DFT results

Within DFT (PBE), tetragonal HfZr3O8 [No. 115] is found to have a lattice constant a of 3.614 Å, a lattice constant c of 10.54 Å, a density of 7.001 g/cm³ and a mean distance to the nearest neighbour of 2.076 Å.
Within DFT (PBE), monoclinic SnGe6SeTe6 [No. 8] is found to have an electron effective mass of 0.28 m_e.
monoclinic TaVO5 [No. 6] (at a pressure of 1.5 GPa) was studied in DFT (r2SCAN), where its lattice constant a equals 3.769 Å, its lattice constant b equals 3.614 Å, its lattice constant c equals 6.379 Å, its density equals 6.081 g/cm³, its mean distance to the nearest neighbour equals 1.809 Å and its change in volume equals -1.719 %.
Within SevenNet-l3i5 (machine-learned potential), trigonal copper gallium oxide [No. 156] (at a pressure of 2 GPa) is found to have a volume of 12.1 Å³/atom. Experimentally, CuGaO2 (R-3m) at ambient pressure has a volume of 11.32 Å³/atom (diffraction).
tetragonal Zn2SSe [No. 115] (biaxially strained by +0.75% in the (110) plane) was studied in DFT (PBE), where its volume equals 22.0 Å³/atom.
Within DFT (r2SCAN), SiGe3 [P3m1] (+0.75% biaxial strain in the (0001) plane) is found to have an energy relative to the unstrained cell of 1.517 meV/atom and a mean in-plane stress, positive in tension of 1.450 GPa.
orthorhombic CsKCl2 [No. 63] was studied in PBE0@PBE, where its calculated band gap equals 6.73 eV.
gamma-Ca2SiO4 [Pnma] (-1.2% biaxial strain in the (010) plane) was studied in DFT (PBEsol), where its energy relative to the unstrained cell equals 2.266 meV/atom and its mean in-plane stress, positive in tension equals -1.982 GPa.
Within DFT (LDA), CrB-type strontium monosilicide (biaxially strained by +1.2% in the (100) plane) is found to have a density of states within about 0.2 eV of the Fermi level of 0.393 states/eV per atom.
Within WC, rhombohedral HfTaC2 [No. 166] is found to have a density of states at the Fermi level of 0.283 states/eV per atom and a mean Fermi velocity of 7.986 10⁵ m/s.
orthorhombic Si3C2 [No. 44] (at a pressure of 10 GPa) was studied in PET-MAD-S 1.6 (machine-learned potential), where its volume equals 11.1 Å³/atom.
B20 manganese monosilicide (-1.2% [110] uniaxial strain) was studied in DFT (PBEsol), where its magnetic moment equals 0.45 μB/atom. In the lab, unstrained MnSi (cubic B20, P213) shows a saturation moment per atom of 0.2 μB (single crystal, SQUID magnetometry).